According to DFT-PBE, Cd4SiS6 [Cc] (+3.6% shear strain between [010] and [100]) has an average electron effective mass of 0.19 m_e.

At the HSE03 level, Li2MnF6 [P-31m] shows a calculated electronic band gap of 4.53 eV.

According to DFT-r2SCAN, Co<sub>3</sub>Ni<sub>2</sub>Si<sub>10</sub> [C2/m] (-1% uniaxial strain along [100]) has a lattice constant a of 12.37 Å, a cell length b of 3.771 Å, a lattice parameter c of 9.227 Å, a ρ of 5.075 g/cc, a nearest-neighbor distance averaged over all atoms of 2.283 Å and a smallest first-neighbour distance of cobalt of 2.269 Å.

According to r2SCAN+D3(BJ), ordered In<sub>0.25</sub>Sc<sub>0.75</sub>N [P-6m2] (+0.75% shear strain between [11-20] and [0001]) has an average electron effective mass of 0.29 m_e.

According to DFT-PBE, Fe<sub>2</sub>Mo [P6<sub>3</sub>/mmc] (remark: doubtful: the average over energy may be far from the value at the Fermi level itself, and can even change the other way) has a spin polarisation of the electronic states near the Fermi level of 9.90 %.

At the DFT-PBEsol level, RuCoNiSi6 [P3m1] (+0.75% shear strain between [11-20] and [0001]) shows a density of electronic states g(E) within roughly 0.2 eV on either side of the Fermi level of 0.351 states/eV per atom, a strain-induced change in total energy of 0.117 meV/atom and a tangential stress of 0.394 GPa.

At the DFT-PBE level, Mg<sub>2</sub>LaNi<sub>9</sub> [R-3m] shows a highest spin magnetic moment among all atomic sites of 0.300 Bohr magnetons.

At the SevenNet-l3i5 (machine-learned potential) level, Pb<sub>3</sub>ZrTi<sub>2</sub>O<sub>9</sub> [P4mm] (+3% uniaxial strain along [110]) shows a strain-induced change in total energy of 3.845 meV/atom and a stress along the uniaxial loading direction (positive for tension) of 2.841 GPa.

At the LAK level, MgZn<sub>2</sub>O<sub>3</sub> [P3m1] shows a calculated lowest direct band-gap energy E<sub>dir</sub> of 1.900 eV. In the lab, MgZn2O3 (alloy, P63mc) shows a band gap of 3.99 eV (film, optical transmission).

According to DFT-r2SCAN, NaLaTi2O6 [Fm-3m] has a ΔE<sub>f</sub> of -3.34 eV/atom.

According to PET-OMAD-S+D3(BJ) (machine-learned potential), InGaAlP<sub>3</sub> [Cm] has a lowest Γ-point phonon frequency excluding acoustic modes (imaginary reported as negative) of 71.26 cm⁻¹.

At the PET-OMat-S (machine-learned potential) level, Hg3S2Se [P31m] shows an average volume per atom of 28.3 Å³/atom.

According to MACE-MPA-0 (machine-learned potential), HfCoNiSi2 [I-4m2] has a total-energy difference E − E(ordered Cccm) of 5.259 meV/atom.

At the GFN1-xTB (tight binding) level, PtCo3Si4 [R3] shows a lowest Γ-point phonon frequency excluding acoustic modes (imaginary reported as negative) of 92.52 cm⁻¹.

At the DFT-PBE level, Ta<sub>2</sub>S<sub>5</sub> [I4/mmm] shows a ρ of 3.595 g/cc, a nearest-neighbor distance averaged over all atoms of 2.334 Å, a lattice constant a of 6.507 Å, a lattice parameter c of 11.39 Å and a Ta-site bond length averaged over the 5 nearest neighbours of 2.352 Å.

At the GFN1-xTB (tight binding) level, Ti<sub>8</sub>CN<sub>3</sub> [P2/m] (+4.5% uniaxial strain along [010], other dimensions held) (remark: doubtful: it relaxed to a cell whose proportions differ from the given one's by over 8%) shows a strain-induced change in total energy of 21.74 meV/atom and a stress along the uniaxial loading direction (positive for tension) of 11.30 GPa.

According to DFT-PBE, Sc<sub>2</sub>LaAlO<sub>6</sub> [R3] (at 3 GPa) has a volumetric change of -1.867 %.

At the PET-OMAD-S (machine-learned potential) level, Sr<sub>2</sub>ScVO<sub>6</sub> [P4/mmm] shows a lowest Γ-point phonon frequency excluding acoustic modes (imaginary reported as negative) of -350.9 cm⁻¹.

According to PET-MAD-S 1.6 (machine-learned potential), RbScTi<sub>2</sub>O<sub>6</sub> [I-42m] (at 2.5 GPa) has an average volume per atom of 11.1 Å³/atom.

At the DFT-PBE level, A15 V<sub>3</sub>Pb [Pm-3n] (+1.6% uniaxial strain along [111]) shows an average volume per atom of 15.8 Å³/atom. In experiments on unstrained V3Pb (Pm-3n), the volume is 15.04 Å³/atom (diffraction).

According to DFT (LDA), an isolated sheet of GeBiSbTe4 (remark: doubtful) has an E<sub>vac</sub> − E<sub>VBM</sub> of 5.12 eV.

At the rev-vdW-DF2 level, NbWSe<sub>4</sub> [P-3m1] shows an average volume per atom of 21.3 Å³/atom.

According to DFT-PBE, ordered Ta<sub>0.5</sub>Nb<sub>0.5</sub>Sb [Imm2] (remark: doubtful: it includes the strain energy of another functional's geometry) has a ΔE<sub>f</sub> of -0.06 eV/atom.

At the DFT-PBE level, PtNi3Al4 [P4/mmm] shows a lattice constant a of 5.896 Å, a lattice parameter c of 2.945 Å, a ρ of 7.770 g/cc, a nearest-neighbor distance averaged over all atoms of 2.518 Å, a smallest first-neighbour distance of platinum of 2.622 Å and a longest Pt bond length in the first coordination shell of 2.948 Å.